DFT results

We ran DFT (PBE) on zinc-blende GaN [#216] (external pressure of 3 GPa) and found that its ε_∞ (isotropic average) is 6.005, its mean long-wavelength refractive index is 2.450 and its linear birefringence (e-ray index minus o-ray index) is 0.000. As measured, GaN (zincblende, F-43m) at ambient pressure has an electronic permittivity of 5.3 (300 K) and a refractive index of 2.5 (at 413 nm).
When Sr₂RuNbO₆ [#87] is calculated with MACE-MPA-0 (machine-learned potential), the volume is 13.1 Å^3/atom.
When La3Pb [Pm-3m] is calculated with DFT-LDA, the DOS near E_F (about ±0.2 eV) is 1.228 states/eV per atom, the Voigt–Reuss–Hill shear modulus is 23.92 GPa, the isotropic Young's modulus in the Voigt–Reuss–Hill (VRH) scheme is 61.61 GPa, the C11 is 69.73 GPa, the C12 is 37.67 GPa and the C44 is 31.29 GPa.
We ran DFT (r2SCAN) on NaNO2 [Imm2] and found that its computed band gap is 2.83 eV. Measurements on it find an optical gap of 3.14 eV (293.15 K, optical absorption edge).